Task: estimate the DFT (r2SCAN) result for MnNi10 [C2/m] (+1.2% uniaxial strain along [010]).
Answer: density of states within about 0.4 eV of the Fermi level 0.974 states/eV per atom, spin polarisation near the Fermi level -67.36 % and largest spin moment on one atom 3.518 μB

Q: What does SCAN give for VWTi2C4 [R-3m]?
A: The density of states within about 0.2 eV of the Fermi level is 0.370 states/eV per atom.

When Al3Pt2 (P-3m1) is measured, the formation enthalpy is -0.9846 eV/atom (quoted from the de Boer and Pretorius compilations).
Q: What does WC give for trigonal Al3Pt2 [P-3m1] (remark: doubtful: it includes the strain energy of another functional's geometry)?
A: The formation energy is -1.02 eV per atom.

Q: What does DFT (r2SCAN) give for AuPd3 [Cmmm] (at 4.5 GPa)?
A: The lattice constant a is 5.556 Å, the lattice constant b is 7.884 Å, the lattice constant c is 2.776 Å, the density is 14.10 g/cm³, the mean distance to the nearest neighbour is 2.776 Å and the shortest distance from Au to its first shell of neighbours is 2.776 Å.

Q: What does hybrid DFT (HSE06) give for cubic TcMnF6 [Fm-3m] (FM state)?
A: The magnetic moment is 0.25 μB per atom.

Q: What does MACE-MPA-0 (machine-learned potential) give for orthorhombic GaCoGe [Pnma] (-0.75% isotropic strain within the (001) plane)?
A: The volume is 14.7 Å³ per atom.

Experimentally, SnTe (cubic, Fm-3m) has a formation enthalpy of -61.1 kJ/mol.
Task: estimate the SCAN result for tetragonal stannous telluride [I4/mmm] (remark: doubtful: it includes the strain energy of another functional's geometry).
Answer: formation energy -0.15 eV per atom

Q: What does r²SCAN+rVV10 give for Al5B2N5P2 [R3m]?
A: The lattice constant a is 2.977 Å, the lattice constant c is 57.29 Å, the density is 3.270 g/cm³ and the mean distance to the nearest neighbour is 1.952 Å.